compound	space group	case	measured	functional	remark	result
orthorhombic Ag2FeMn3O8	Pmc2_1, no. 26	-	-	r2SCAN meta-GGA	-	net magnetic moment μ 1.1 Bohr magnetons per atom
α-magnesium sulphate	-	-	-	GGA-PBE	-	largest O–ligand distance in the first coordination shell 1.512 angstrom
trigonal CMoV	P3m1, no. 156	+1% equibiaxial strain in (11-20)	-	r2SCAN meta-GGA	-	mean atomic volume 12 Å³ per atom
monoclinic Mg5O6Zn	C2/m, no. 12	uniaxially strained by -3.6% along [100], zero transverse strain	-	CHGNet 0.3.0 (machine-learned potential)	-	strain energy 10.20 meV per atom; axial stress under uniaxial loading (tensile positive) -10.14 GPa
tetragonal SiSmZn	P4/nmm, no. 129	uniaxially strained by -4.5% along [100], zero transverse strain	-	SevenNet-0 (machine-learned potential)	-	strain energy 15.56 meV per atom; axial stress under uniaxial loading (tensile positive) -5.711 GPa
tetragonal NdPbSn2	P4/mmm, no. 123	-	-	PET-OMat-S (machine-learned potential)	without LO-TO splitting	highest optical phonon frequency at Γ 119 cm^-1
TaTi3Si2Ge2	Pmmm	-	-	DFT-LDA	-	electronic DOS in a window of about ±0.2 eV centered on the Fermi energy 0.625 states/eV per atom
MgNi4O6	Cmcm	-	-	PBE+U	-	net magnetic moment μ 0.5 Bohr magnetons per atom
Zr3Si3N8	R-3m	+1% uniaxial strain along [11-20]	-	GGA-PBEsol	-	mean atomic volume 11 Å³ per atom
trigonal calcium magnesium nitride (CaMg2N2)	P-3m1, no. 164	-	-	r2SCAN meta-GGA	-	elastic tensor component C13 56.58 GPa; elastic tensor component C33 193.3 GPa; elastic tensor component C44 97.83 GPa; ν_H 0.201; isotropic aggregate V_P 8.685 km/s; v_t (polycrystal) 5.312 km/s
trigonal BiGaGe2Te5	P3m1, no. 156	ordering with P3m1 symmetry, 10% of pairs unlike	-	MACE-MPA-0 (machine-learned potential)	doubtful: it includes the strain energy of another functional's geometry	enthalpy of formation -0.2 eV/atom
orthorhombic Cu5NiSn2	Pmm2, no. 25	uniaxial [001] strain of +1.2%	-	PET-OMat-S (machine-learned potential)	-	strain energy 0.383 meV per atom; axial stress under uniaxial loading (tensile positive) 0.728 GPa
rhombohedral BrPZn2	R3m, no. 160	+3.38% shear deformation between [11-20] and [1-100]	-	vdW-DF-cx	-	strain energy 2.308 meV per atom; shear stress τ 0.900 GPa
CuP2BiSe6	P-31c	+1.5% uniaxial strain along [11-20]	unstrained CuP2BiSe6 (P-31c): volume 24.57 Å³/atom (293 K, diffraction)	PBE+D3(BJ)	-	mean atomic volume 24 Å³ per atom
HfSnS4	-	sheet	-	GGA-PBEsol	-	electron affinity χ 6.3 eV
hexagonal C2NbTa	P-6, no. 174	+3% equibiaxial strain in (0001)	-	SevenNet-0 (machine-learned potential)	-	mean atomic volume 13 Å³ per atom
tetragonal AlCoIrTa	P4mm, no. 99	-	-	GGA-PBEsol	-	mean atomic volume 14 Å³ per atom
orthorhombic AlB7N8	Cmm2, no. 35	uniaxial [001] strain of -1%	-	PBE+D3(BJ)	doubtful	electron effective mass 0.77 mₑ
monoclinic In2SeTe	Cm, no. 8	uniaxial [100] strain of -0.8%	-	PBE+D3(BJ)	doubtful: the gap is so narrow that the bands may be inverted	electron effective mass 0.06 mₑ
In2AsSb	R3m	+2% uniaxial strain along [1-100]	-	GGA-PBEsol	-	strain energy 2.028 meV per atom; axial stress under uniaxial loading (tensile positive) 1.127 GPa
tetragonal FeNi9Pt2	P4/mmm, no. 123	+2% equibiaxial strain in (110)	-	EAM (force field)	-	strain energy 8.749 meV per atom; average of the two in-plane principal stresses (tension taken as positive) 6.049 GPa
CdZn3S4	P3m1	-	Cd0.25Zn0.75S (alloy, P63mc): band gap 3.2 eV (film, optical absorption)	HSE06@PBE	-	theoretical minimum direct band gap 2.543 eV
pyrite-type zinc diselenide	Pa-3, no. 205	uniaxially strained by -3% along [110], zero transverse strain	-	GGA-PBEsol	-	mean nearest-neighbour (NN) spacing 2.439 angstrom; shortest center-to-vertex distance in the Zn coordination polyhedron 2.572 angstrom; largest Zn–ligand distance in the first coordination shell 2.622 angstrom
hexagonal AlNiZr	P-62m, no. 189	-4.5% equibiaxial strain in (0001), other strain components zero	-	GGA-PBEsol	-	mean nearest-neighbour (NN) spacing 2.484 angstrom; shortest center-to-vertex distance in the Ni coordination polyhedron 2.370 angstrom; largest Ni–ligand distance in the first coordination shell 2.625 angstrom
CsCl-type FeTi	-	at p = 8 GPa	-	GGA-PBE	-	average v_F 4.484 10⁵ m/s; direction-averaged Drude plasma frequency 3.856 eV; orientationally averaged ρλ figure of merit 18.99 10⁻¹⁶ Ω m²
monoclinic GeSi	Cm, no. 8	+2% equibiaxial strain in (001)	-	CHGNet 0.3.0 (machine-learned potential)	-	mean atomic volume 22 Å³ per atom
MgTiO3	R3m	-	-	r2SCAN meta-GGA	-	reciprocal of the direction-averaged inverse hole effective mass 1.458 mₑ
GeSi5N8	Pm	-1% biaxial strain in the (001) plane	-	HSE06@PBE	-	theoretical energy band gap 5.8 eV
trigonal MgO2Zn	P3m1, no. 156	-	MgO2Zn (alloy, P63mc): band gap 4.5 eV (film)	PBE+D3(BJ)	-	theoretical energy band gap 1.6 eV
hexagonal gallium(III) phosphide (GaP)	P6_3mc, no. 186	at p = 10 GPa	GaP (P63mc): band gap 2.19 eV (nanostructure, film, 10 K, photoluminescence excitation)	PBE0@PBE	-	theoretical minimum direct band gap 3.195 eV
FeCo4Ni	P3m1	-	-	r2SCAN meta-GGA	doubtful: it includes the strain energy of another functional's geometry	enthalpy of formation 0.0 eV/atom
trigonal Pd5Pt3Si4	P3m1, no. 156	-	-	MACE-MPA-0 (machine-learned potential)	without LO-TO splitting	highest optical phonon frequency at Γ 317 cm^-1